First-principles data

| formula | symmetry | system | experiment | functional | calculated electronic band gap [eV] |
|---|---|---|---|---|---|
| orthorhombic AgAlO2 | - | - | band gap 2.83 eV | GW (G0W0 from r²SCAN) | 2.54 |
| NaBiF4 | No. 123 | - | - | DD-PBE0 | 6.67 |
| Li2PbGeS4 | I-42m | on the lattice of Li2PbGeSe4 | unstrained Li2PbGeS4 (I-42m): band gap 2.41 eV | mBJ | 2.89 |
| AgAlSnS4 | No. 82 | - | - | DSH | 3.37 |
| Ti2MoRu | No. 123 | - | - | hybrid DFT (HSE06) | 0.00 |
| Hf2MoSi6 | No. 21 | - | - | hybrid DFT (HSE06) | 0.00 |
| Ba2CN2F2 | No. 164 | lattice fixed to that of Sr2CN2F2 | - | DFT (r2SCAN) | 4.32 |
| ScSi2 | No. 63 | - | - | hybrid DFT (HSE06) | 0.00 |
| InGa2AlAsP3 | Cm | - | - | DFT-PBEsol | 1.12 |
| Al5As2Sb3 | No. 160 | - | - | hybrid DFT (HSE06) | 1.09 |
| SnTaSbO6 | No. 5 | - | - | hybrid DFT (HSE06) | 2.19 |
| MgTlAsCl6 | No. 149 | - | - | hybrid DFT (HSE06) | 3.98 |
| In2Ga2SSe3 | No. 160 | - | - | r²SCAN+D3(BJ) | 0.93 |
| TiIr | No. 65 | ε_biax = +0.75% in the (001) plane | unstrained TiIr (phase not stated): band gap 0 eV (a metal, no gap) | DFT (LDA) | 0.00 |
| cubic Li3Sb | - | - | band gap 1.25 eV (β) | r²SCAN+D4 | 1.10 |
| Cs2Be2PAs | P-6m2 | - | - | SOGGA11-X | 2.44 |